We ran r2SCAN meta-GGA on Cs₂ClO₄I (space group I-42m, no. 121) and found that its cell volume per atom is 28.1 Å3/atom.
We ran r²SCAN+rVV10 on CaGeSe₂ (space group Pm, no. 6) and found that its electron effective mass is 0.31 m0.
We ran r2SCAN meta-GGA on Ru₄Ni₁₆Ti₃P₆ (space group Cm, no. 8) and found that its cell volume per atom is 11.8 Å3/atom.
We ran DFT-LDA on SnO₂ (space group C2/m, no. 12) and found that its calculated band-gap energy is 1.48 eV. Experiment gives SnO2 (rutile, P42/mnm) a band gap of 3.8 eV (powder, UV-vis-NIR diffuse reflectance).